formula; symmetry; system; method; remark; result; experiment
lutetium yttrium actinium oxide (Lu3YAc4O12); No. 2; -; r²SCAN; -; "density 9.18 g cm⁻³; decomposition energy (negative if stable) 1 meV per atom; E_coh 7.03 eV/atom"; -
intermetallic PaIr2Ga; No. 51; -; r²SCAN; -; magnetic moment 0.00 μB/atom; -
PdIn; Fm-3m; -; r²SCAN; -; atomic volume 20.0 A^3/atom; -
intermetallic SmMgIn; No. 189; -; r²SCAN; -; ΔE_f -0.54 eV/atom; -
hafnium disulfide; No. 194; -; HSE; -; calculated band gap 1.03 eV; HfS2 (P-3m1): band gap 2.02 eV (300 K, transmittance and thermoreflectance)
Sr2NiH4; P-3m1; -; r²SCAN; -; magnetic moment 0.00 μB/atom; -
SrPbLuSbO6; No. 146; -; r²SCAN; -; ΔE_f -2.50 eV/atom; -
KAgCu2Cl4; I222; -; r2SCAN+rVV10; -; atomic volume 23.3 A^3/atom; -
potassium iron oxide (K3Fe5O10); No. 8; -; r²SCAN; -; "density 3.91 g cm⁻³; E_coh 4.65 eV/atom"; -
β-Cu2HgI4; I-42m; -; GGA-PBE; -; calculated band gap 0.58 eV; Cu2HgI4 (I-42m): band gap 1.96 eV (film, optical measurement)
C14 MoBe2; -; -; r²SCAN; -; ΔE_f -0.33 eV/atom; -
yttrium aluminum carbide (YAlC4); No. 141; -; r²SCAN; -; "density 3.61 g cm⁻³; E_coh 6.38 eV/atom; density of states at the Fermi level 0.252 per eV per atom"; -
(NH4)2B4O7·H2O; No. 43; -; an optimally tuned hybrid (PBE-based); -; "calculated direct–fundamental bandgap difference (optimally tuned hybrid functional) 0.00 eV; SR exact-exchange weight from optimal tuning 36.7 %; spread of the WF selected for tuning 0.84 Å²"; -
K4MoO4(SO4); No. 22; -; an optimally tuned hybrid (PBE-based); -; "SR exact-exchange weight from optimal tuning 44.4 %; spread of the WF selected for tuning 3.04 Å²"; -
Rb3As2Br9; No. 164; -; r2SCAN+rVV10; -; calculated band gap 2.01 eV; -
TeSe2; P-3m1; -; r2SCAN+D4; -; atomic volume 27.7 A^3/atom; -
rubidium nickel oxide (Rb3NiO2); No. 136; -; r2SCAN+rVV10; the magnetic order is undecided; "largest atomic magnetic moment 0.82 μB; J_s 0.08 T; magnetic energy difference ΔE = E_other − E_FM (lowest-energy other order) 0.0 meV per magnetic atom"; -
Ca2PdSb; Fm-3m; -; r2SCAN+rVV10; -; ΔE_f -0.86 eV/atom; -
potassium auride; No. 166; -; rev-vdW-DF2; -; atomic volume 28.7 A^3/atom; -
lutetium bismuth chloride (LuBiCl6); No. 148; -; r2SCAN+rVV10; -; calculated band gap 4.00 eV; -
magnesium nickel hydride (Mg2NiH6); No. 225; -; GGA-PBE; -; atomic volume 7.2 A^3/atom; -
ordered K1.5Li0.5BeF4; No. 164; -; DD-r2SCANH; -; DD-r2SCANH minimum direct gap minus fundamental gap 0.15 eV; -
intermetallic GdRh3PdPb; No. 160; -; r²SCAN; -; atomic volume 18.2 A^3/atom; -
PdICl; No. 2; -; r2SCAN+rVV10; -; calculated band gap 0.54 eV; -
cesium silver oxide (CsAg3O4); No. 123; -; r²SCAN; -; "density 5.40 g cm⁻³; decomposition energy (negative if stable) 57 meV per atom; E_coh 2.98 eV/atom; density of states at the Fermi level 0.17 per eV per atom"; -
ordered Na0.25Li0.75N; No. 47; no spin; r²SCAN; -; "density 1.92 g cm⁻³; E_coh 3.40 eV/atom; density of states at the Fermi level 0.20 per eV per atom"; -
trirutile nickel tantalate; -; -; GGA-PBE; -; "density 8.23 g cm⁻³; decomposition energy (negative if stable) 35 meV per atom; E_coh 6.78 eV/atom"; -
barium silver phosphide (BaAgP7); No. 4; -; r²SCAN; -; magnetic moment 0.00 μB/atom; -
lithium iron sulfide (LiFeS2); No. 33; -; r²SCAN; -; calculated band gap 1.32 eV; -
intermetallic Th3Al2; No. 127; -; r²SCAN; -; atomic volume 28.1 A^3/atom; -
ordered Sn0.5Ge0.5Se; No. 31; -; r2SCAN+rVV10; -; ΔE_f -0.34 eV/atom; -
mercury manganese telluride (HgMnTe); No. 129; -; r²SCAN; -; atomic volume 30.9 A^3/atom; -